1. AgGaSSe (I212121): r2SCANh calculated width of the largest electronic gap close to EF 1.861 eV, calculated energy of the lowest unoccupied state relative to the highest occupied state 1.861 eV [experiment: AgGaSSe (alloy, I-42d): band gap = 2.33 eV (nanostructure, UV-vis absorption edge extrapolation)]
2. In2Ga6As3Sb5 (Fmm2): N12-SX calculated width of the largest electronic gap close to EF 0.532 eV, calculated energy of the lowest unoccupied state relative to the highest occupied state 0.532 eV
3. Zn5Hg3S6Se2 (P3m1), Ga on the Hg site (site 3 of 3), substitution level 1/9: HSE06 calculated width of the largest electronic gap close to EF 0.214 eV, calculated energy of the lowest unoccupied state relative to the highest occupied state 0.000 eV
4. Zn3Mg4O7 (Imm2), N on the O site (site 4 of 7), 2.86% N doping: PBEsol calculated width of the largest electronic gap close to EF 1.846 eV, calculated energy of the lowest unoccupied state relative to the highest occupied state 0.294 eV
5. PbCs2Te2 (C2/c), Ag on the Pb site, substitution level 1/6: HSE06 calculated width of the largest electronic gap close to EF 1.918 eV, net μ_spin per cell 1 Bohr magnetons, largest atomic spin magnetic moment 0.087 Bohr magnetons
6. Hf2N2O (I4/mmm): DD-PBE0 calculated width of the largest electronic gap close to EF 3.229 eV, calculated energy of the lowest unoccupied state relative to the highest occupied state 3.229 eV
7. chalcopyrite AgInS2 (I-42d), Cd substituting for Ag, 1 in 8: r2SCAN+D3(BJ) calculated width of the largest electronic gap close to EF 0.743 eV, calculated energy of the lowest unoccupied state relative to the highest occupied state 0.000 eV [experiment: undoped AgInS2 (I-42d): band gap = 1.86 eV (300 K, polarized electroreflectance)]
8. tetragonal HfSrO3, Ru on the Hf site, substitution level 1/6: HSE06 (remark: doubtful) calculated width of the largest electronic gap close to EF 1.320 eV [experiment: undoped HfSrO3 (cubic perovskite, Pm-3m): band gap = 6.1 eV]
9. ordered In0.625Al0.375N (Pm), neutral In vacancy (site 2 of 4), cell size N_atoms = 32: HSE06 calculated width of the largest electronic gap close to EF 1.158 eV, calculated energy of the lowest unoccupied state relative to the highest occupied state 1.158 eV, net μ_spin per cell 3 Bohr magnetons, largest atomic spin magnetic moment 0.660 Bohr magnetons
10. chalcopyrite ZnGeAs2 (I-42d): evGW0@PBEsol calculated width of the largest electronic gap close to EF 0.867 eV, calculated energy of the lowest unoccupied state relative to the highest occupied state 0.867 eV [experiment: band gap = 1.15 eV]
11. BaNiO3 (P63mc), V substituting for Ni, 1 in 6: PBEsol calculated width of the largest electronic gap close to EF 0.818 eV, calculated energy of the lowest unoccupied state relative to the highest occupied state 0.000 eV
12. chalcopyrite AlAgS2 (I-42d), Sb on the Ag site, substitution level 1/10: HSE06 calculated width of the largest electronic gap close to EF 1.823 eV, calculated energy of the lowest unoccupied state relative to the highest occupied state 1.823 eV [experiment: undoped AlAgS2 (I-42d): band gap = 3.19 eV (single crystal, 300 K, thermoreflectance)]
13. Al5In2As6Sb (Cm): B1WC calculated width of the largest electronic gap close to EF 0.485 eV, calculated energy of the lowest unoccupied state relative to the highest occupied state 0.485 eV
14. MnAgLi2Cl6 (P1): HSE06 calculated width of the largest electronic gap close to EF 2.159 eV, calculated energy of the lowest unoccupied state relative to the highest occupied state 0.738 eV, largest atomic spin magnetic moment 3.999 Bohr magnetons
15. Zn2HgCd3Se6 (Cm), neutral Se vacancy (next to 2 Cd and 2 Zn), cell size N_atoms = 36: rMS-RPBEl calculated width of the largest electronic gap close to EF 1.078 eV, calculated energy of the lowest unoccupied state relative to the highest occupied state 1.078 eV
16. Zn4S3Se (Pmc21): HSE06 calculated width of the largest electronic gap close to EF 2.976 eV, calculated energy of the lowest unoccupied state relative to the highest occupied state 2.976 eV
17. Zn2SrF6 (P-31m): mBEEF calculated width of the largest electronic gap close to EF 5.629 eV, calculated energy of the lowest unoccupied state relative to the highest occupied state 5.629 eV
18. GaCrMgS4 (Imma), Br on the S site (next to 1 Cr, 2 Ga and 1 Mg), substitution level 1/16: HSEsol calculated width of the largest electronic gap close to EF 0.871 eV, calculated energy of the lowest unoccupied state relative to the highest occupied state 0.709 eV, largest atomic spin magnetic moment 3.573 Bohr magnetons
19. CdI2-type NiO2, Sc on the Ni site, substitution level 1/9: HSE06+D3(BJ) calculated width of the largest electronic gap close to EF 1.478 eV, calculated energy of the lowest unoccupied state relative to the highest occupied state 0.000 eV, net μ_spin per cell 1 Bohr magnetons, largest atomic spin magnetic moment 0.163 Bohr magnetons
20. ordered ZnS0.375Se0.625 (R3m), P on the S site (site 2 of 3), substitution level 1/9: HSE06 calculated width of the largest electronic gap close to EF 2.490 eV, calculated energy of the lowest unoccupied state relative to the highest occupied state 0.000 eV
21. GaNiNa2F7 (Imma), Cd on the Na site (site 1 of 2), substitution level 1/8: DD-RSH-CAM (remark: not the ground state) calculated width of the largest electronic gap close to EF 6.047 eV, calculated energy of the lowest unoccupied state relative to the highest occupied state 3.050 eV, net μ_spin per cell 9 Bohr magnetons, largest atomic spin magnetic moment 1.882 Bohr magnetons
22. palmierite-type V2Sr3O8: DD-r2SCANH calculated width of the largest electronic gap close to EF 6.632 eV, calculated energy of the lowest unoccupied state relative to the highest occupied state 6.632 eV [experiment: optical gap = 3.85 eV (rhombohedral, fundamental absorption boundary, optical absorption)]
23. TaTe2, V substituting for Ta in a sheet, 1 in 12: HISS calculated width of the largest electronic gap close to EF 0.396 eV, calculated energy of the lowest unoccupied state relative to the highest occupied state 0.396 eV, net μ_spin per cell 12 Bohr magnetons, largest atomic spin magnetic moment 2.456 Bohr magnetons
24. Zr2Y2O7 (C2/m): DD-RSH-CAM calculated width of the largest electronic gap close to EF 7.615 eV, calculated energy of the lowest unoccupied state relative to the highest occupied state 7.615 eV
25. Al2GaInN4 (P-42c), P on the N site, substitution level 1/16: PBEsol calculated width of the largest electronic gap close to EF 0.858 eV, calculated energy of the lowest unoccupied state relative to the highest occupied state 0.858 eV
26. cubic spinel In2CdO4: v2-sregTM calculated width of the largest electronic gap close to EF 1.213 eV, calculated energy of the lowest unoccupied state relative to the highest occupied state 1.213 eV
27. Zr3Mg2O8 (C2/m), vanadium on the Zr site (site 2 of 2), substitution level 1/6: HSE06 (remark: doubtful) calculated width of the largest electronic gap close to EF 2.943 eV
28. InCs2F5 (P4/mmm): HSE06 calculated width of the largest electronic gap close to EF 7.050 eV, calculated energy of the lowest unoccupied state relative to the highest occupied state 7.050 eV
29. Al4GaAs2Sb3 (Cm): HSE06 calculated width of the largest electronic gap close to EF 1.437 eV, calculated energy of the lowest unoccupied state relative to the highest occupied state 1.437 eV
30. FeAg2GeSe4 (Pmn21), neutral Se vacancy (site 3 of 3), cell size N_atoms = 32: PBE0 calculated width of the largest electronic gap close to EF 1.512 eV, calculated energy of the lowest unoccupied state relative to the highest occupied state 1.512 eV, net μ_spin per cell 0.000 Bohr magnetons, largest atomic spin magnetic moment 3.483 Bohr magnetons
31. MgZnO2 (P-421m): DD-RSH-CAM calculated width of the largest electronic gap close to EF 5.508 eV, calculated energy of the lowest unoccupied state relative to the highest occupied state 5.508 eV [experiment: MgZnO2 (alloy, P63mc): band gap = 4.5 eV (film)]
32. KHClI (Pm), Na substituting for K, 1 in 8: PBEsol calculated width of the largest electronic gap close to EF 3.987 eV, calculated energy of the lowest unoccupied state relative to the highest occupied state 3.987 eV